Computed values

With r2SCAN+SOC, we obtain for trigonal SrMgCu2Ag2 (P-3m1) a density of states within about 0.2 eV of the Fermi level of 0.389 states/eV per atom.

With PBEsol, we obtain for monoclinic ordered Al0.5Ga0.5P0.375As0.5Sb0.125 (Pm) a bulk modulus of 73 GPa.

Calculations on orthorhombic ordered WSi0.75Ge1.25 (Imm2) (P = 15 GPa) with HISS+SOC yield a density of states within about 0.4 eV of the Fermi level of 0.081 states/eV per atom.

With r²SCAN, we obtain for Ru2AgNi (P4mm) a density of states within about 0.2 eV of the Fermi level of 1.064 states/eV per atom, a mean Fermi velocity of 3.560 10⁵ m/s, a Drude plasma energy (mean over directions) of 5.835 eV, a Drude plasma energy (in the basal plane) of 6.422 eV, a Drude plasma energy (along c) of 4.432 eV and a resistivity times mean free path, ρλ (mean over directions) of 6.636 10⁻¹⁶ Ω m².

With BEEF-vdW, we obtain for hexagonal InBiO2 (P63/mmc) a density of states within about 0.2 eV of the Fermi level of 0.148 states/eV per atom.

Calculations on orthorhombic MgCu2SiS2Se2 (Fmm2) with r²SCAN (remark: without LO-TO splitting) yield a top optical phonon of 468 cm-1.

With r²SCAN, we obtain for trigonal Sb3AlN3P (P3m1) (lattice fixed to that of In3AlN3P) a density of states within about 0.2 eV of the Fermi level of 0.313 states/eV per atom.

With r²SCAN, we obtain for tetragonal Hg2GePbBi4 (I-4) a volume of 37.5 Å³/atom.

With HSE06, we obtain for triclinic SbAs3N4O4 (P1) a calculated band gap of 3.61 eV.

With r²SCAN, we obtain for AlB2-type manganese diboride (+3.38% shear deformation between [0001] and [11-20]) a mean distance to the nearest neighbour of 1.912 Å, a shortest distance from Mn to its first shell of neighbours of 2.267 Å and a longest distance from Mn to its first shell of neighbours of 2.334 Å.

In experiments on MgZn2 (P63/mmc), the formation enthalpy is -32.7 kJ/mol (298 K, tin solution calorimetry). Calculations on C15 MgZn2 with optB86b-vdW yield an energy of formation of -0.13 eV/atom.

With PBEsol+D3(BJ), we obtain for trigonal Sn7Ge4Si (P3m1) (+1.6% (0001) biaxial strain) a density of states within about 0.4 eV of the Fermi level of 0.131 states/eV per atom.

With rev-vdW-DF2, we obtain for K2NaInBr4 (P2/m) (remark: doubtful: it includes the strain energy of another functional's geometry) an energy of formation of -1.70 eV/atom.

With HSE06, we obtain for Mg3TiPd4 (P4/mmm) a calculated band gap of 0.00 eV.

With HISS, we obtain for tetragonal CaZnGa2Al (I-4m2) (remark: without LO-TO splitting) a top optical phonon of 280 cm-1.

With AM05, we obtain for rhombohedral ordered PbHgS1.5Se0.5 (R-3m) (remark: doubtful: it includes the strain energy of another functional's geometry) an energy of formation of -0.23 eV/atom.

As measured, NiAl (Pm-3m) has a volume of 11.96 Å³/atom (diffraction). With HISS, we obtain for cubic nickel monoaluminide (NiAl) (P213) a volume of 11.8 Å³/atom.

Calculations on orthorhombic Ba4LiAg3P4 (Imm2) with PBEsol (remark: doubtful: the gap is so narrow that the bands may be inverted) yield a hole mass (harmonic mean over directions) of 0.146 m_e.

Calculations on TiIrSi (Pnma) with PBEsol yield an elastic Debye temperature of 446.8 K.

With r²SCAN, we obtain for cubic InNiSb (F-43m) an elastic constant C44 of 32.93 GPa, a Poisson's ratio (Hill average) of 0.327, a longitudinal speed of sound in a polycrystal of 4.223 km/s, a transverse speed of sound in a polycrystal of 2.141 km/s and an elastic Debye temperature of 262.9 K.

Calculations on tetragonal BaYO2Cl (P4mm) with PBEsol yield an elastic constant C33 of 44.86 GPa, an elastic constant C44 of 11.23 GPa, a Poisson's ratio (Hill average) of 0.322, a longitudinal speed of sound in a polycrystal of 4.173 km/s, a transverse speed of sound in a polycrystal of 2.138 km/s and an elastic Debye temperature of 252.8 K.

With r2SCAN+rVV10, we obtain for Zn2GeSiAs4 (I-42m) (remark: doubtful: the gap is so narrow that the bands may be crossed or inverted) a calculated band gap of 0.06 eV.

With optB88-vdW, we obtain for cubic RuCuTi2 (Fm-3m) (remark: without LO-TO splitting) a top optical phonon of 253 cm-1.

With PET-MAD-S 1.6 (machine-learned potential), we obtain for tetragonal MgGa2SnAs4 (I-42m) (remark: without LO-TO splitting) a top optical phonon of 323 cm-1.

Calculations on monoclinic zirconium triselenide (ZrSe3) (P21/m) (-3% (001) biaxial strain) with HSE03+SOC yield a calculated smallest direct gap of 0.656 eV.

Calculations on hexagonal Ba3BSbO3 (P63/mmc) with PBEsol yield a static permittivity of 14.4.

Calculations on cubic Rh2CuAl (Fm-3m) with HISS (remark: without LO-TO splitting) yield a top optical phonon of 307 cm-1.

Calculations on AgCu2PS4 (Pmn21) (+1.6% uniaxial strain along [010]) with r²SCAN yield an energy relative to the unstrained cell of 1.076 meV/atom and a uniaxial stress, positive in tension of 1.180 GPa.

Calculations on TaVPt2Al2 (P-4m2) with vdW-DF3-opt2 yield a volume of 17.6 Å³/atom.

Calculations on hexagonal ordered Si0.5Ge0.5 (P-6m2) (+1% (0001) biaxial strain) with GFN1-xTB (tight binding) yield an energy relative to the unstrained cell of 2.292 meV/atom and a mean in-plane stress, positive in tension of 1.550 GPa.

Calculations on LiNbO3-type ZnGeO3 (R3c) with r²SCAN yield a mean electronic relative permittivity of 4.293, a long-wavelength refractive index (mean over directions) of 2.072 and a birefringence (extraordinary less ordinary index) of -0.025.

With PBEsol, we obtain for cubic Rh7In (Fm-3m) a bulk modulus of 260 GPa.